Formula; Symmetry; System; lab value; Functional; Calculated smallest direct gap [eV]
trigonal ordered In₀.₅Al₀.₅As; P3m1; -; -; HSE06@PBE; 1.186
tetragonal barium hafnium zirconium oxide Ba₂HfZrO₆; P4/mmm; +4.5% [100] uniaxial strain, lateral dimensions fixed; -; HSE06@PBE; 4.942
tetragonal lithium calcium tantalum oxide Li₂CaTa₂O₇; I4/mmm; -; -; HSE06@PBE; 4.510
K2TaSbO6; P4/mmm; at 4 GPa; -; HSE06@PBE; 3.301
wurtzite GaP; P6₃mc; uniaxial strain ∥ [112̄0]: +0.8%; GaP (P63mc): band gap = 2.19 eV (nanostructure, film, 10 K, photoluminescence excitation); GW (G0W0 from LDA); 2.006
tetragonal barium calcium zirconium oxide BaCaZr₂O₆; P4/mmm; -; -; r2SCAN meta-GGA; 4.088
orthorhombic Si₃CO₈; Cmmm; -; -; GGA-PBE; 2.074
monoclinic copper gallium tungsten oxide CuGaW₂O₈; C2/c; -; -; GGA-PBE; 0.846
monoclinic titanium tin platinum selenide TiSn₂PtSe₈; C2/m; -; -; rSCAN; 0.315
CdZnSnO4; Imma; +1.6% biaxial strain in the (010) plane; -; GGA-PBE; 0.192
monoclinic scandium aluminum gallium nitride Sc₂AlGa₃N₆; Cm; pressure: 1.5 GPa; -; GGA-PBE; 1.962
CaZn3O4; P3m1; -; -; HSE06@PBE; 2.275